We ran HSE06@PBE on GaAlSb₂ (Cm, #8) (uniaxial strain ε = +3.6% along [100]) and found that its calculated minimum direct band gap is 1.025 eV.

When Ru (ruthenium) (Fm3̄m, #225) is calculated with DFT (PBEsol), the bulk modulus B_0 is 343 GPa. As measured, Ru (P63/mmc) has a bulk modulus of 320.8 GPa (300 K).

We ran DFT (PBEsol) on V₄MoN₅ (R3̄m, #166) (remark: doubtful: it includes the strain energy of another functional's geometry) and found that its formation enthalpy is -1.21 eV per atom.

We ran PET-OMat-S (machine-learned potential) on CoPtCuNi (P4mm, #99) and found that its bulk modulus B_0 is 186 GPa.

We ran DFT (PBE) on ScGeSbTe₄ (Cccm, #66) and found that its density is 5.720 g/cm³, its average nearest-neighbor distance is 2.970 Å, its lattice constant a is 8.586 Å, its unit-cell parameter b is 11.93 Å and its c-axis lattice parameter is 8.496 Å.

When fluorite-type cobalt disilicide (Fm3̄m, #225) (under 3 GPa) is calculated with DFT (PBE), the volume per atom is 12.7 Å³ per atom. In experiments on CoSi2 (Fm-3m) at ambient pressure, the volume is 12.87 Å³/atom (diffraction).

When a sheet of NbOBrI (+1.5% biaxial strain in its plane) is calculated with PBE0@PBE, the EA is 3.80 eV.

When AlSb (aluminum antimonide) (-3% [111] uniaxial strain, lateral dimensions fixed) is calculated with GW (G₀W₀@PBE), the calculated E_g is 1.44 eV. Experimentally, unstrained AlSb (F-43m) has a band gap of 1.58 eV (indirect).

We ran MACE-MPA-0+D3(BJ) (machine-learned potential) on CdHgSe₂ (Pmn2₁, #31) and found that its softest optical mode frequency at q = 0 (negative if unstable) is 12.96 cm⁻¹.

We ran PBEsol0 on In₂Ga₂AlSb₅ (C222₁, #20) (remark: doubtful: it includes the strain energy of another functional's geometry) and found that its energy per atom referenced to the C2 atomic arrangement is 0.294 meV atom⁻¹.

We ran DFT (PBEsol) on Hg2SSe (Cm) and found that its density is 7.802 g/cm³ and its average nearest-neighbor distance is 2.578 Å.

We ran r2SCAN meta-GGA on In₂NP (P3m1, #156) and found that its density is 5.591 g/cm³, its average nearest-neighbor distance is 2.276 Å, its lattice constant a is 3.842 Å, its c-axis lattice parameter is 6.378 Å and its mean first-shell distance at the In site is 2.264 Å.